{"formula": "HfSnS3Se", "sg": "Pm", "xc": "r2SCAN+D3(BJ)", "density ρ [g/cm3]": 5.548, "mean nearest-neighbor separation [Å]": 2.557, "unit cell dimension a [Å]": 6.017, "lattice parameter b [Å]": 3.668, "cell parameter along the c axis [Å]": 6.409, "∠(a, c) of the conventional cell [deg]": 91.18}
{"formula": "C4H8N3O4P", "sg": "P1", "case": "under 4.5 GPa pressure", "xc": "HSE06+D3", "unit cell dimension a [Å]": 4.450, "lattice parameter b [Å]": 5.938, "cell parameter along the c axis [Å]": 6.266, "density ρ [g/cm3]": 2.011, "mean nearest-neighbor separation [Å]": 1.151, "minimum first-shell distance around P [Å]": 1.381, "lab value": "C4H8N3O4P (P1): a = 4.562, b = 6.474, c = 6.593 Å (single crystal, 293 K, single-crystal X-ray diffraction, on the paper's own axes)"}
{"formula": "AuSnBi", "sg": "I4mm", "xc": "hybrid DFT (HSE06)", "remark": "doubtful: it includes the strain energy of another functional's geometry", "enthalpy of formation [eV atom⁻¹]": 0.1}
{"formula": "InAl3BP5", "sg": "Cm", "xc": "evGW0@r2SCAN", "calculated energy band gap [eV]": 1.9}
{"formula": "In2SbSe", "sg": "R-3m", "xc": "DFT (r2SCAN)", "density of states within about 0.2 eV of the Fermi energy [states/eV per atom]": 0.321, "Fermi velocity averaged over the Fermi surface [10⁵ m/s]": 9.246}
{"formula": "Ni4Zn3", "sg": "I4/mmm", "xc": "DFT (PBEsol)", "density of states within about 0.2 eV of the Fermi energy [states/eV per atom]": 0.863}
{"formula": "YPtPO", "sg": "P4/nmm", "xc": "mBEEF", "density of states within about 0.2 eV of the Fermi energy [states/eV per atom]": 0.349}
{"formula": "CuGa2PSe2", "sg": "I-4m2", "xc": "PET-MAD-S 1.6 (machine-learned potential)", "lowest zone-center optical phonon frequency (negative if imaginary) [cm-1]": 63.77}